{"compound": "As₂TiV", "space_group": "P2₁/m", "system": "no spin", "method": "r²SCAN", "enthalpy of formation [eV per atom]": -0.76}
{"compound": "N₄Si₃(0001) surface", "space_group": "P-3m1", "method": "r²SCAN", "surface energy per unit area [J/m²]": 0.05, "observed": "N4Si3 (phase not stated): mean surface energy 1.8 J/m² (clean powder)"}
{"compound": "Hg₂Li₃NaO₄", "space_group": "Pm", "method": "r²SCAN", "computed band gap [eV]": 2.56}
{"compound": "chalcopyrite MgSb₂Sn(110) surface", "method": "r2SCAN+rVV10", "surface energy per unit area [J/m²]": 0.61}
{"compound": "CoGaMn₂", "space_group": "Imm2", "method": "r²SCAN", "incompressibility [GPa]": 115}
{"compound": "Ga₂NbO₅", "space_group": "Cc", "method": "r²SCAN", "crystal density [g/cm3]": 5.50, "ΔE vs. competing phases [meV atom⁻¹]": 25, "atomization energy per atom [eV per atom]": 5.63}
{"compound": "LaN", "space_group": "Pm-3m", "method": "r²SCAN", "crystal density [g/cm3]": 8.00, "atomization energy per atom [eV per atom]": 5.29, "N(EF) [per eV per atom]": 0.093, "observed": "LaN (Fm-3m): cohesive energy 289 kcal/mol (six-coordinate structure); LaN (cubic, Fm-3m): density 6.73 g/cm³ (298 K)"}
{"compound": "CdC2Br2", "space_group": "P-3m1", "method": "vdW-DF-cx", "enthalpy of formation [eV per atom]": -0.48}
{"compound": "KNa2Sb", "space_group": "P-3m1", "method": "HSEsol", "computed minimum direct band gap [eV]": 1.04, "computed SOC-corrected band gap [eV]": 0.78, "crystal density [g/cm3]": 2.64, "ΔE vs. competing phases [meV atom⁻¹]": 8, "observed": "KNa2Sb (cubic, AlCu2Mn type, Fm-3m): band gap 1.0 eV (p-type)"}
{"compound": "FeGaLiNb", "space_group": "F-43m", "method": "r²SCAN", "net magnetic moment μ [Bohr magnetons per atom]": 0.25}
{"compound": "Cl₅GeTaY₃", "space_group": "P2₁/m", "method": "r2SCAN+rVV10", "net magnetic moment μ [Bohr magnetons per atom]": 0.00}
{"compound": "I₄KP₃", "space_group": "P-1", "method": "HSE06", "computed band gap [eV]": 2.29}
{"compound": "Mn₂NiSb", "space_group": "Pmn2₁", "method": "r²SCAN", "G [GPa]": 20, "modulus of elasticity [GPa]": 54}
{"compound": "LiInAlSi2N5", "space_group": "P21", "system": "(10-1) surface", "method": "r²SCAN", "valence band maximum below the vacuum level [eV]": 4.43}
{"compound": "BaCoPtO4", "space_group": "Pmmn", "method": "r2SCAN+U", "computed band gap [eV]": 1.84}
{"compound": "NiMoO4", "space_group": "I41md", "method": "r2SCAN+U", "max. atomic moment [μ_B]": 1.68, "Js [T]": 0.36, "energy of the lowest non-ferromagnetic order relative to the ferromagnetic state [meV per magnetic atom]": 1.3, "observed": "NiMoO4 (C2/m): ordered moment 1.62 μB (for Ni, 1.5 K, neutron powder diffraction)"}
{"compound": "perovskite F₃MnRb", "method": "r2SCAN+U", "enthalpy of formation [eV per atom]": -3.04}
{"compound": "MoO₅Zr", "space_group": "P2₁2₁2₁", "method": "r2SCAN+rVV10", "net magnetic moment μ [Bohr magnetons per atom]": 0.00}
{"compound": "Al₂As₂Sn", "space_group": "Amm2", "method": "r2SCAN+rVV10", "crystal density [g/cm3]": 4.42, "ΔE vs. competing phases [meV atom⁻¹]": 42, "atomization energy per atom [eV per atom]": 3.86, "N(EF) [per eV per atom]": 0.09}
{"compound": "Mg5Be7As8", "space_group": "Pm", "method": "r2SCAN+rVV10", "crystal density [g/cm3]": 3.96, "atomization energy per atom [eV per atom]": 3.50}
{"compound": "MoO₇Zr₂", "space_group": "P2₁", "method": "r2SCAN+rVV10", "enthalpy of formation [eV per atom]": -2.98}
{"compound": "BiNi₂O₆Ti", "space_group": "R3", "method": "r2SCAN+U+rVV10", "enthalpy of formation [eV per atom]": -1.77}
{"compound": "Ti₄CrFeC₄H₂", "space_group": "P4mm", "method": "r²SCAN", "G [GPa]": 122, "modulus of elasticity [GPa]": 296}
{"compound": "Sr3AlWN5", "space_group": "P21/c", "method": "r²SCAN", "average volume per atom [Å³ per atom]": 16.1}
{"compound": "Ag₂SnTe₃", "space_group": "Immm", "method": "r2SCAN+rVV10", "crystal density [g/cm3]": 7.58, "ΔE vs. competing phases [meV atom⁻¹]": 28, "atomization energy per atom [eV per atom]": 3.02, "N(EF) [per eV per atom]": 0.51}
{"compound": "MoNi₄P", "space_group": "Pmma", "method": "r²SCAN", "remark": "the magnetic order is undecided", "max. atomic moment [μ_B]": 0.82, "Js [T]": 0.15, "absolute spin polarisation at the Fermi level [%]": 18, "energy of the lowest non-ferromagnetic order relative to the ferromagnetic state [meV per magnetic atom]": 1}
{"compound": "Al₂HfOs₄Ta", "space_group": "P4/mmm", "method": "r²SCAN", "crystal density [g/cm3]": 16.12, "ΔE vs. competing phases [meV atom⁻¹]": 19, "atomization energy per atom [eV per atom]": 7.37, "N(EF) [per eV per atom]": 0.55}
{"compound": "GeN₂OSi", "space_group": "Cm", "method": "r²SCAN", "crystal density [g/cm3]": 3.78, "ΔE vs. competing phases [meV atom⁻¹]": 51, "atomization energy per atom [eV per atom]": 5.43}
{"compound": "NbO₅Ti₂", "space_group": "C2", "method": "r2SCAN+U", "enthalpy of formation [eV per atom]": -3.05}
{"compound": "Ni₂O₅W", "space_group": "P-1", "method": "r2SCAN+rVV10", "average volume per atom [Å³ per atom]": 10.3}
{"compound": "Al₂O₆Ru", "space_group": "P4₂/mnm", "method": "r2SCAN+U", "crystal density [g/cm3]": 4.89, "ΔE vs. competing phases [meV atom⁻¹]": 74, "N(EF) [per eV per atom]": 0.24}
{"compound": "Ni₃Pd₆Sb", "space_group": "P4/nmm", "method": "r²SCAN", "enthalpy of formation [eV per atom]": -0.12}